Simulation summary

PBEsol gives NbTaP₂ (P6̄m2) (at 3 GPa) a volume of 15 Å³ per atom. PBEsol gives ScCsRb₂F₆ (I4/m) (-1.2% biaxial strain in the (110) plane) a volume of 20 Å³ per atom. LDA predicts that B2 MnAu (Pm-3m) has a volume of 15 Å³ per atom. SevenNet-0 (machine-learned potential) gives Cd2SeTe (R3m) (-2.4% biaxial strain in the (0001) plane) a volume of 32 Å³ per atom. r2SCAN predicts that Zn₄SeS₃ (P4̄3m) has a volume of 20 Å³ per atom. PBEsol+D3(BJ) gives MgZnO2 (R-3m) (-3% uniaxial strain along [0001]) a volume of 9 Å³ per atom. PBE predicts that FeNi (R3̄m) has a volume of 11 Å³ per atom. Experiment gives FeNi (P4/mmm) a volume of 11.49 Å³/atom (diffraction). PBEsol gives InAuCu₂ (F4̄3m) a volume of 15 Å³ per atom. rev-vdW-DF2 predicts that Ge₂BiGaTe₅ (P3m1) has a volume of 29 Å³ per atom. TPSS gives Zr3Si3N8 (R3) a volume of 12 Å³ per atom. r2SCAN predicts that PtSi (platinum silicide) (Pm3̄m) has a volume of 14 Å³ per atom. Experiment gives PtSi (Pnma) a volume of 14.79 Å³/atom (diffraction). PBE gives ZrMgCSe (P3m1) a volume of 22 Å³ per atom. PBE predicts that Al₅CuCo (Cm) has a volume of 14 Å³ per atom. r2SCAN predicts that alpha-cristobalite silicon dioxide has a volume of 14 Å³ per atom. In the lab, SiO2 (P41212) shows a volume of 14.27 Å³/atom (296 K, diffraction). PET-OMat-S (machine-learned potential) gives hexagonal AlPdY (P6̄2m) (remark: doubtful: it relaxed to a cell whose proportions differ from the given one's by over 8%) a volume of 20 Å³ per atom. WC predicts that B2 MgSc (Pm-3m) has a volume of 23 Å³ per atom.